DFT results

cubic Cs₂NaAlF₆ (Fm-3m), +2% biaxial strain in the (001) plane
functional: r2SCAN
strain energy Es: 1.663 meV per atom
⟨σ∥⟩ (tension positive): 0.831 GPa

GaAl₂N₃ (I-4m2), -3% biaxial strain in the (001) plane
functional: PBEsol
remark: without LO-TO splitting
ω_max(Γ): 811 1/cm

Mn₂IrIn (F-43m)
functional: HSE06
remark: not the ground state
density of electronic states g(E) within roughly 0.2 eV on either side of the Fermi level: 0.289 states/eV per atom
spin polarization near the Fermi level: 15.50 %
polycrystalline shear modulus in the Voigt-Reuss-Hill approximation: 37.51 GPa
Young's modulus E in the Hill approximation: 102.7 GPa
C11: 137.2 GPa
C12: 126.9 GPa

Fe4AsP3Te4 (P1)
functional: r2SCAN
largest normal-mode wavenumber at the simulation cell's Brillouin-zone center: 412.2 1/cm
E_mix (ref. FePTe and FeAsTe, both P21/c): 5.520 meV per atom

TiCuAl₂ (Fm-3m)
functional: HISS
density of electronic states g(E) within roughly 0.2 eV on either side of the Fermi level: 0.555 states/eV per atom
average Fermi velocity: 3.969 10⁵ m/s

Re3Ga (Fm-3m), on the lattice of Mn3Ga
functional: HISS
remark: doubtful
average Fermi velocity: 2.962 10⁵ m/s

LuAgF₄ (P4/mmm)
functional: r2SCAN
volume: 13.8 Å3/atom

Hf₂TiTe₆ (R-3)
functional: optB88-vdW
density of electronic states g(E) within roughly 0.2 eV on either side of the Fermi level: 0.413 states/eV per atom

Sc₂MnCo₂Sn (P-3m1)
functional: r²SCAN+rVV10
volume: 15.9 Å3/atom

Fr₂AgBiCl₆ (Fm-3m)
functional: r²SCAN+D3(BJ)-ATM
mean electronic dielectric constant ε∞: 3.901
mean long-wavelength refractive index: 1.975
optical birefringence (extraordinary minus ordinary): 0.000

CoCu₅ (P4/mmm)
functional: r2SCAN
remark: without LO-TO splitting
ω_max(Γ): 262 1/cm

AgAlS2 (P-4m2)
functional: HSE06
calculated direct band gap: 2.720 eV
observed: AgAlS2 (chalcopyrite, I-42d): band gap 3.13 eV

In₂Al₃As₂Sb₃ (Imm2)
functional: HSE06
formation enthalpy: -0.33 eV atom⁻¹

Ba₂LaTaO₆ (R-3)
functional: HSEsol+SOC
calculated VBM–CBM gap: 5.07 eV

YCdCu (I4mm)
functional: PET-OMAD-S (machine-learned potential)
volume: 20.0 Å3/atom

TiMo3Si2 (Fmm2)
functional: r2SCAN
formation enthalpy: -0.45 eV atom⁻¹

NaKSe (F-43m)
functional: r2SCAN
volume: 32.4 Å3/atom
observed: NaKSe (Pnma): volume 28.00 Å³/atom (diffraction)

Ag₄CuAl₅ (P4/mmm)
functional: AM05
density of electronic states g(E) within roughly 0.2 eV on either side of the Fermi level: 0.370 states/eV per atom

InSbSTe2 (C2/m)
functional: rVV10
remark: doubtful: the gap is so narrow that the bands may be inverted
directionally averaged hole effective mass (harmonic mean): 0.645 m₀

HfCoNiSi3 (R3m), -0.5% biaxial strain in the (0001) plane
functional: PET-OMAD-S (machine-learned potential)
strain energy Es: 0.444 meV per atom
⟨σ∥⟩ (tension positive): -1.041 GPa

CmCo₂ (Fd-3m), on the lattice of CmPt2
functional: optB86b-vdW
density of electronic states g(E) within roughly 0.2 eV on either side of the Fermi level: 1.506 states/eV per atom
spin polarization near the Fermi level: -73.45 %
largest atomic spin magnetic moment: 6.477 μB

AgZnAsS₄ (I-4)
functional: PBEsol
volume: 20.7 Å3/atom

MgZnSeS (P1), -1.2% biaxial strain in the (001) plane
functional: r2SCAN
lowest optical phonon frequency at Γ (imaginary shown as negative): 58.57 1/cm
mean electronic dielectric constant ε∞: 5.175
mean long-wavelength refractive index: 2.275

Mg2HgZn2Te5 (R3m)
functional: PBEsol
calculated direct band gap: 0.620 eV

CuAgZn₂ (Fm-3m)
functional: N12
density of electronic states g(E) within roughly 0.2 eV on either side of the Fermi level: 0.242 states/eV per atom
average Fermi velocity: 14.10 10⁵ m/s
polycrystalline shear modulus in the Voigt-Reuss-Hill approximation: 27.85 GPa
Young's modulus E in the Hill approximation: 76.88 GPa
C11: 118.1 GPa
C12: 101.4 GPa

Ba₄SrN₂S₂ (C2/m)
functional: SevenNet-0+D3(BJ) (machine-learned potential)
polycrystalline transverse sound velocity: 1.759 km s⁻¹
θD^el: 190.1 K

ZrAs₂O₆F₂ (P-3m1), at 4 GPa
functional: rVV10
volume: 12.7 Å3/atom

BaSrNi4 (Immm)
functional: HSE12s
calculated VBM–CBM gap: 0.00 eV

Ti₂VB₂ (P4/mbm)
functional: rev-vdW-DF2
formation enthalpy: -0.65 eV atom⁻¹

In₂Ga₂N₃As (Cm)
functional: r2SCAN
formation enthalpy: -0.11 eV atom⁻¹

GdVO₄ (gadolinium vanadate) (P4/nbm), -1% uniaxial strain along [110]
functional: HSE06
magnetization M: 1.17 μB/atom

IrPdNi₂Ge₂ (P4mm)
functional: LDA
formation enthalpy: -0.37 eV atom⁻¹